r2SCAN shifted to the HSE06 gap predicts that Ga2InN3 (No. 36) has a n(0) of 2.35, an electronic contribution to the dielectric constant of 5.51, a real refractive index (589 nm) of 2.56, a double refraction at long wavelengths of 0.019, a birefringence Δn at 589 nm of 0.009 and a threshold energy for direct absorption of 1 per micrometer of 2.18 eV. In experiments on Ga2InN3 (alloy, P63mc), the electronic permittivity is 5.48 (film, NIR-UV spectroscopic ellipsometry).
DFT (r2SCAN) predicts that CoTaTi (No. 69) has a ρ × λ (worst axis) of 17.5 ×10⁻¹⁶ Ω m² and a transport spin polarization Pt of -8 %.